{"formula": "AsBr6Cs2Cu", "sg": "Fm-3m", "xc": "PBE", "E_form [eV/atom]": -1.05}
{"formula": "BaHfZn2", "sg": "P4/mmm", "xc": "SevenNet-l3i5 (machine-learned potential)", "remark": "doubtful: it relaxed to a cell whose proportions differ from the given one's by over 8%", "isotropic shear modulus μ (Hill approximation) [GPa]": 23.31, "Young's modulus E in the Hill approximation [GPa]": 59.40, "C11 [GPa]": 57.80, "C12 [GPa]": 40.01, "C13 [GPa]": 29.80, "C33 [GPa]": 80.65}
{"formula": "Se3TeW2", "sg": "P3m1", "xc": "PBE+D3(BJ)", "average volume per atom [Å^3/atom]": 20.9}
{"formula": "Au9InSbSn", "sg": "P4mm", "xc": "PBE+D3(BJ)", "remark": "doubtful: it includes the strain energy of another functional's geometry", "E_form [eV/atom]": -0.01}
{"formula": "O3Y2", "sg": "P-4m2", "xc": "SevenNet-l3i5 (machine-learned potential)", "C44 [GPa]": 18.33, "Hill-averaged Poisson ratio": 0.344, "longitudinal sound velocity vl (polycrystalline) [km s⁻¹]": 6.029, "polycrystalline shear wave velocity [km s⁻¹]": 2.939, "Debye temperature from elastic constants [K]": 389.7, "experiment": "O3Y2 (Ia-3): Poisson's ratio = 0.295 (293 K), transverse speed of sound = 3.712 km/s (polycrystal, 99.7% dense, ultrasonic), Debye temperature = 451 K; O3Y2 (cubic, Ia-3): longitudinal speed of sound = 6.66 km/s (polycrystal, 298 K, resonance)"}
{"formula": "HfSi2Ta", "sg": "Immm", "xc": "PBEsol", "E_form [eV/atom]": -0.42}
{"formula": "K2NbO6Ta", "sg": "P4/mmm", "xc": "mBJ", "electron effective mass m* [m0]": 0.56}
{"formula": "BeO4S", "sg": "I-4", "xc": "PBEsol", "theoretical energy band gap [eV]": 7.00}
{"formula": "LaNaO6Ti2", "sg": "P4/mmm", "case": "+2.25% shear strain between [110] and [001]", "xc": "PBEsol", "average nearest-neighbor distance ⟨dNN⟩ [Å]": 2.074, "minimum distance from O to its nearest neighbors [Å]": 1.879, "maximum distance from O to its first-shell neighbors [Å]": 2.017}
{"formula": "Br6CrRb3", "sg": "I4/mmm", "xc": "PBEsol", "lattice parameter a [Å]": 8.161, "cell parameter along the c axis [Å]": 11.69, "mass density [g/cm³]": 3.359, "average nearest-neighbor distance ⟨dNN⟩ [Å]": 2.739, "minimum distance from Rb to its nearest neighbors [Å]": 3.290, "maximum distance from Rb to its first-shell neighbors [Å]": 3.343}
{"formula": "Ge2Pt3RuSi2", "sg": "Pm", "xc": "PBE", "remark": "doubtful: it includes the strain energy of another functional's geometry", "E_form [eV/atom]": -0.53}
{"formula": "InS", "case": "two-dimensional (2D) nanosheet", "xc": "HSE06@PBE", "EA [eV]": 4.43}
{"formula": "AuGaTe2", "sg": "P3m1", "case": "+2% biaxial strain in the (0001) plane, other dimensions held", "xc": "LDA", "average nearest-neighbor distance ⟨dNN⟩ [Å]": 2.669, "minimum distance from Te to its nearest neighbors [Å]": 2.619, "maximum distance from Te to its first-shell neighbors [Å]": 2.815}
{"formula": "CsFGeI2", "sg": "P4/mmm", "xc": "PBEsol", "average volume per atom [Å^3/atom]": 32.3}
{"formula": "Cd2STe", "sg": "P-4m2", "xc": "PET-OMat-S (machine-learned potential)", "average volume per atom [Å^3/atom]": 31.0}
{"formula": "NbO4Ti", "sg": "Cmmm", "xc": "PBEsol", "lattice parameter a [Å]": 6.621, "b-axis lattice constant [Å]": 6.759, "cell parameter along the c axis [Å]": 2.952, "mass density [g/cm³]": 5.148, "average nearest-neighbor distance ⟨dNN⟩ [Å]": 1.980}
{"formula": "As2S3", "case": "two-dimensional (2D) nanosheet, +2% uniaxial strain in its plane, at right angles to a shortest lattice vector", "xc": "PET-MAD-S 1.6 (machine-learned potential)", "elastic strain energy [meV atom⁻¹]": 0.647, "2D uniaxial stress σ (positive in tension) [N/m]": 0.193}
{"formula": "tetragonal H2LiN", "xc": "PBEsol", "theoretical minimum direct band gap [eV]": 3.464}
{"formula": "Zr2Pt2Te3Se5", "case": "sheet", "xc": "HSE06", "remark": "doubtful: the step to a band edge, which was taken from another method's bands, may not hold here", "theoretical minimum direct band gap [eV]": 0.741}
{"formula": "FSbSe2Sr", "sg": "P4/nmm", "case": "-1.2% biaxial strain in the (001) plane", "xc": "SevenNet-l3i5+D3(BJ) (machine-learned potential)", "average volume per atom [Å^3/atom]": 23.4}
{"formula": "AlMoN2", "sg": "P-3m1", "xc": "LDA", "remark": "without LO-TO splitting", "top zone-centre optical mode [cm-1]": 740}
{"formula": "CSn5", "sg": "P3m1", "xc": "LDA", "theoretical energy band gap [eV]": 0.00}
{"formula": "CdZn4O5", "sg": "Imm2", "xc": "PBE", "harmonic mean of the directional hole effective masses [m0]": 0.297}
{"formula": "N4NbZr3", "sg": "Cmmm", "case": "+3.38% shear strain between [001] and [010]", "xc": "PBEsol", "near-Fermi-level density of states (DOS, window half-width ≈ 0.2 eV) [states/eV per atom]": 0.376, "elastic strain energy [meV atom⁻¹]": 5.026, "shear stress [GPa]": 4.156}
{"formula": "AlCu", "sg": "P-6m2", "xc": "LDA", "near-Fermi-level density of states (DOS, window half-width ≈ 0.2 eV) [states/eV per atom]": 0.225, "⟨vF⟩ [10⁵ m/s]": 8.205}
{"formula": "SSeW", "case": "two-dimensional (2D) nanosheet", "xc": "PBEsol", "remark": "doubtful", "ionization energy [eV]": 5.10}
{"formula": "La2NiSiTe6", "sg": "P4/mmm", "xc": "PW91", "near-Fermi-level density of states (DOS, window half-width ≈ 0.2 eV) [states/eV per atom]": 0.549}
{"formula": "GaAlN2", "sg": "P3m1", "case": "+1% uniaxial strain along [0001]", "xc": "PBEsol", "theoretical energy band gap [eV]": 2.75}
{"formula": "As2Ga3P", "sg": "P3m1", "xc": "PBE", "harmonic mean of the directional hole effective masses [m0]": 0.089, "isotropic shear modulus μ (Hill approximation) [GPa]": 43.92, "Young's modulus E in the Hill approximation [GPa]": 108.2, "C11 [GPa]": 132.5, "C12 [GPa]": 38.12}
{"formula": "ZrSiC2", "sg": "P63mc", "xc": "HSE06@PBE", "theoretical minimum direct band gap [eV]": 1.308}
{"formula": "AsTa", "sg": "Fm-3m", "xc": "PBEsol", "mass density [g/cm³]": 12.00, "average nearest-neighbor distance ⟨dNN⟩ [Å]": 2.606, "lattice parameter a [Å]": 5.213, "minimum pair distance r_min around Ta sites [Å]": 2.606}
{"formula": "STeZn2", "sg": "P-4m2", "xc": "PBEsol", "remark": "doubtful: it includes the strain energy of another functional's geometry", "E_form [eV/atom]": -0.54}